DFT results

compound	space group	case	observed	functional	maximum atom-resolved spin moment [μB]
rutile nickel fluoride	-	-	ordered moment = 2 μB (rutile, for Ni)	mBJ	1.858
α-FeHO2	-	(010)-plane biaxial strain: +3%, cell clamped out of plane	unstrained FeHO2 (Pnma): ordered moment = 3.8 μB (powder, for Fe, quoted from Bocquet and Kennedy)	WC	3.654
lithium manganese phosphate (LiMnPO4)	Pnma	-	ordered moment = 5.2 μB (olivine, for Mn, neutron diffraction)	HSE06 hybrid DFT	4.611
SrFe2B2O7	R32	-	-	PBE+U	4.200